HSE06 predicts that Bi2W3O12 [P21/c] has a static dielectric constant κ of 22.4.
HSE06 gives hafnium tungstate [P213, no. 198] a ΔEf of -2.53 eV/atom.
r2SCAN+rVV10 gives Mo3Al2GeSi3 [C2, no. 5] a theoretical density of 6.53 g/cm³, a ΔE vs. competing phases of 22 meV/atom, an E_coh of 5.27 eV/atom and a D(EF) of 0.52 per eV per atom.
r2SCAN gives Sc2Mn3Al [C2, no. 5] a ΔEf of -0.26 eV/atom.
r2SCAN, with PBEsol+U's ε∞ predicts that MnPdO4 [P21/c] has a static dielectric constant κ of 30.4.
r2SCAN predicts that tetragonal cadmium diphosphide has a magnetization M of 0.00 Bohr magnetons per atom.
HSE06 gives Ag2InGaS4 [I-42m, no. 121] a computed VBM–CBM gap of 1.54 eV.
r2SCAN gives YScS3 [Pnma, no. 62] a V/N of 21.3 Å3/atom.
r2SCAN+D4 predicts that Ag13Cd3 [Amm2] has a ΔEf of -0.04 eV/atom.
r2SCAN gives CaAuSn [Imm2] a V/N of 24.0 Å3/atom. As measured, CaAuSn (Pnma) has a volume of 23.54 Å³/atom (diffraction).
HSE06 gives smirnite (Bi2O2(TeO3)) a computed direct band gap of 3.36 eV and a computed Eg (with SOC) of 3.25 eV. Experimentally, it has a band gap of 3.21 eV.
r2SCAN, for the best-conducting or the mean polarisation gives HfZr2Bi3 [Cmcm] (remark: above a zero of ε1 at 0.33 eV that is too damped to count) a first plasmon energy Ep (best-conducting or mean polarisation) of 16.81 eV.
mTASK predicts that AgTaWO6 [R3, no. 146] has a computed difference between the minimum direct gap and the fundamental gap in mTASK of 0.05 eV.
r2SCAN predicts that AlSb(BO3)2 [R-3, no. 148] has a ΔEf of -2.39 eV/atom.
r2SCAN predicts that TaNb3In2C2 [P3m1, no. 156] has an intermediate-to-maximum principal plasma frequency ratio of 1, a planar-surface αs of 48 %, a visible light transmission (VLT) at 10 nm film thickness of 24 %, a plasmonic quality factor −ε1/ε2 at 633 nm of 0.00, an optical reflectance for 633 nm light of 46 % and a ΔR between polarizations at 633 nm of 3 points.
r2SCAN gives ZrTi2(21-30) [P6/mmm, no. 191] a specific surface energy of 2.05 J/m².
Boltzmann equation in PET-MAD, on a structure that the potential relaxed and DFT didn't predicts that wurtsalt ZnZrN2 [P3m1, no. 156] (temperature: 300) has a Tr(κL)/3 at room temperature (BTE, ML interatomic potential) of 8.62 W/(m K), a lattice contribution to the thermal conductivity at room temperature, maximum over all directions (Boltzmann transport, machine-learnt potential) of 8.99 W/(m K), a lattice contribution to the thermal conductivity at room temperature, minimized over direction (Boltzmann equation, ML interatomic potential) of 7.89 W/(m K), a κph anisotropy ratio (max/min, 300 K, MLFF + BTE) of 1.14, an isotopically pure mean κL at room temperature (MLIP, BTE) of 8.85 W/(m K) and an average phonon linewidth as a percentage of frequency at room temperature from a BTE calculation with a machine learning potential (MLP) of 2.92 %.
r2SCAN+rVV10 predicts that Tl2CdGeTe4 [I-42m, no. 121] has a V/N of 31.6 Å3/atom. In the lab, Tl2CdGeTe4 (I-42m) shows a volume of 31.08 Å³/atom (175 K, diffraction).
an independent-particle absorption spectrum (r2SCAN, shifted to HSE06's gap) gives ThTe2I2 [C2/m, no. 12] a computed absorption onset offset E_onset − Eg of 0.60 eV, a birefringence value (Δn) at λ = 589 nm of 1.274 and a n at 589 nm of 2.96.
perturbation theory (r2SCAN) gives Y2ScN3 [P-3m1, no. 164] an electronic relative permittivity εel provided to AMSET of 10.0.
r2SCAN predicts that LaPd5(10-13) [P6/mmm, no. 191] has a specific surface energy of 1.58 J/m².
r2SCAN with the gap of HSE06, with independent particles predicts that AgMg2InSe4 [Cm, no. 8] has a largest principal refractive index at 1310 nm of 2.46.
an optimally tuned hybrid with spin-orbit coupling gives BaYCuS3 [Cmcm] a computed VBM–CBM gap of 2.60 eV.
r2SCAN predicts that CrSi [P213] has a ΔEf of -0.17 eV/atom. Measurements on CrSi (P213) find a formation enthalpy of -15 kcal/mol (298 K).
r2SCAN predicts that BaInAlTe4 [P4/nbm, no. 125] has a magnetization M of 0.00 Bohr magnetons per atom.
G0W0 from r2SCAN predicts that Zr4BN3 [Pm-3m] has a G0W0 quasiparticle lifetime of electrons 2 eV above the Fermi level of 8.9 fs, a mean free path for inelastic scattering of 2 eV electrons at the G0W0 level of 5.4 nm, a mean free path for inelastic scattering of 5 eV electrons at the G0W0 level of 1.1 nm, a τh at 2 eV (G₀W₀) of 15.4 fs and a hole λ_inel (2 eV, G₀W₀) of 6.9 nm.
HSE06 gives monocalcium silicate [R-3m, no. 166] a computed direct band gap of 7.22 eV, a theoretical density of 3.89 g/cm³ and a ΔE vs. competing phases of 261 meV/atom. In experiments on CaSiO3 (phase not stated), the density is 2.915 g/cm³ (293 K).
HSE06+D3 predicts that Bi4Te5S [R-3m, no. 166] has a computed VBM–CBM gap of 0.48 eV.
r2SCAN predicts that CaCu3Zn2 [P6/mmm, no. 191] has a magnetization M of 0.00 Bohr magnetons per atom.
TASK gives Ca2ZnP2 [Cmc21, no. 36] a computed difference between the minimum direct gap and the fundamental gap with the TASK functional of 0.29 eV.
r2SCAN gives Ho2C2Te [C2/c] a V/N of 19.7 Å3/atom.
r2SCAN predicts that α-Ga4GeO8 [C2/m, no. 12] has a ΔEf of -2.02 eV/atom.